Calculated properties

SiO2 (space group I4/mmm, No. 139) by PBEsol -> cell volume per atom 17.6 Å3/atom [lab value: SiO2 (P3221): volume 12.54 Å³/atom (diffraction)]
Mo3WS7Te (space group P3m1, No. 156) by MACE-MPA-0+D3(BJ) (machine-learned potential) -> cell volume per atom 18.4 Å3/atom